Simulation summary

## V<sub>2</sub>Ti<sub>5</sub>C<sub>2</sub>N<sub>5</sub> (R3m), ε<sub>biax</sub> = +1.5% in the (0001) plane
PBE results
calculated band gap: 0.0 eV

## B2 AlFe
PBEsol results
density of states within about 0.2 eV of the Fermi level: 1.102 states/eV per atom
mean Fermi velocity: 3.066 10⁵ m/s
spin polarisation near the Fermi level: -75.17 %
largest spin moment on one atom: 0.749 μB
experiment: ordered moment 0 μB (for Fe)

## In3PSb2 (I4/mmm)
PBE results
lattice constant a: 4.214 Å
lattice constant c: 17.97 Å
density: 6.442 g/cm³
mean distance to the nearest neighbour: 2.846 Å

## InBi<sub>3</sub>S<sub>3</sub>Se<sub>3</sub> (R3m), +2% equibiaxial strain in (001), other strain components zero
PBE+D3(BJ) results
mean electron effective mass: 0.19 m_e

## Al<sub>2</sub>InN<sub>3</sub> (Cmc2<sub>1</sub>), ε<sub>biax</sub> = -1% in the (001) plane
GLLB-SC results
hole mass (harmonic mean over directions): 0.749 m_e

## YI<sub>3</sub>, two-dimensional crystal, at the lattice parameters of SbI<sub>3</sub>
LDA results
ionization energy: 6.5 eV

## NbHf<sub>3</sub>O<sub>8</sub> (P-4m2)
PBEsol results
volume: 11 Å³/atom

## ReWS<sub>2</sub>Se<sub>2</sub> (P-6m2), +2.25% equibiaxial strain in (0001), other strain components zero
optB88-vdW results
density of states within about 0.2 eV of the Fermi level: 0.649 states/eV per atom
energy relative to the unstrained cell: 11.23 meV/atom
mean in-plane stress, positive in tension: 3.242 GPa

## Cu<sub>2</sub>In<sub>3</sub>Co (P4mm), under an applied pressure of 1.5 GPa
PET-OMat-S (machine-learned potential) results
volume: 18 Å³/atom

## MoP (P-6m2), +1.2% biaxial strain in the (0001) plane
PBEsol results
volume: 14 Å³/atom
experiment: unstrained MoP (P-6m2): volume 14.35 Å³/atom (diffraction)

## Heusler Fe<sub>2</sub>MnGe
PBE results
remark: not the ground state
volume: 12 Å³/atom

## Sn<sub>4</sub>Cd<sub>2</sub>S<sub>3</sub>Se<sub>3</sub> (P2/m)
MACE-MPA-0 (machine-learned potential) results
bulk modulus: 54 GPa

## InGaCu<sub>2</sub>O<sub>4</sub> (P-3m1)
MACE-MPA-0 (machine-learned potential) results
elastic constant C44: 27.30 GPa
Poisson's ratio (Hill average): 0.347
longitudinal speed of sound in a polycrystal: 5.579 km/s
transverse speed of sound in a polycrystal: 2.697 km/s
elastic Debye temperature: 384.4 K

## AlEu<sub>3</sub>P<sub>3</sub> (Cmce)
PBE+U results
volume: 26 Å³/atom

## AgBaLaTeO6 (F-43m)
r2SCAN results
volume: 15 Å³/atom

## SnLi<sub>3</sub>C<sub>2</sub> (Imm2)
PET-MAD-S 1.6 (machine-learned potential) results
formation energy: 0.4 eV/atom

## Ca<sub>2</sub>Ge (P6<sub>3</sub>/mmc)
WC results
density of states within about 0.2 eV of the Fermi level: 0.088 states/eV per atom

## CuSiO<sub>3</sub> (Imm2)
r2SCAN results
formation energy: -1.9 eV/atom

## tetragonal TiBaO<sub>3</sub> (P4mm)
PBE results
mean electronic relative permittivity: 5.825
long-wavelength refractive index (mean over directions): 2.413
birefringence (extraordinary less ordinary index): -0.223
experiment: electronic permittivity 5.8 (square of refractive index), refractive index 2.4 (perovskite), size of the birefringence 0.07 (single crystal)

## Ga<sub>4</sub>Fe<sub>9</sub>LaB (I4/mcm)
PBE results
lattice constant a: 8.423 Å
lattice constant c: 11.63 Å

## stishovite (SiO<sub>2</sub>) (P4<sub>2</sub>/mnm), +2.4% axial strain in the [110] direction
r2SCAN results
lowest optical phonon at the zone centre (negative if imaginary): 234.9 cm⁻¹
mean electronic relative permittivity: 3.268
experiment: unstrained SiO2 (phase not stated): electronic permittivity 2.3 (square of refractive index)

## ZrSiC<sub>2</sub> (P6<sub>3</sub>mc)
SevenNet-0 (machine-learned potential) results
elastic constant C44: 41.31 GPa
Poisson's ratio (Hill average): 0.349
longitudinal speed of sound in a polycrystal: 7.726 km/s
transverse speed of sound in a polycrystal: 3.722 km/s
elastic Debye temperature: 524.7 K

## RuCeBa<sub>2</sub>O<sub>6</sub> (Fm-3m)
SevenNet-0 (machine-learned potential) results
shear modulus (Hill average): 49.73 GPa
Young's modulus (Hill average): 131.9 GPa
Poisson's ratio (Hill average): 0.326
longitudinal speed of sound in a polycrystal: 5.411 km/s
transverse speed of sound in a polycrystal: 2.748 km/s
elastic Debye temperature: 368.4 K

## LiF (F-43m)
LDA results
mean electronic relative permittivity: 1.938
long-wavelength refractive index (mean over directions): 1.392
birefringence (extraordinary less ordinary index): 0.000
experiment: LiF (Fm-3m): refractive index 1.36 (at 3500 nm); LiF (rock salt, Fm-3m): electronic permittivity 1.92

## NbVO<sub>4</sub>, two-dimensional crystal
PBEsol results
density of states within about 0.2 eV of the Fermi level: 0.597 states/eV per atom

## InCsO<sub>2</sub> (P6<sub>3</sub>/mmc), under an applied pressure of 8 GPa
LDA results
calculated smallest direct gap: 2.629 eV

## In<sub>5</sub>Cu<sub>2</sub> (I4/mmm), under an applied pressure of 2 GPa
PBE+D3(BJ) results
density of states within about 0.2 eV of the Fermi level: 0.414 states/eV per atom

## NbZr<sub>2</sub>TiSi<sub>4</sub> (Pmmm)
PET-MAD-S 1.6 (machine-learned potential) results
volume: 17 Å³/atom

## MgGe<sub>2</sub>HfO<sub>5</sub> (P3m1)
r2SCAN+rVV10 results
volume: 15 Å³/atom

## ZnCo<sub>2</sub>Mn<sub>9</sub>O<sub>16</sub> (C2)
PBE+U results
volume: 11 Å³/atom

## Sn<sub>4</sub>Pb<sub>2</sub>S<sub>3</sub>Se<sub>3</sub> (P2/m), ε<sub>biax</sub> = -1.6% in the (001) plane
MACE-MPA-0 (machine-learned potential) results
energy relative to the unstrained cell: 2.350 meV/atom
mean in-plane stress, positive in tension: -0.862 GPa

## GeBi2S2Te2 (I-4m2)
PBE0 results
calculated smallest direct gap: 0.564 eV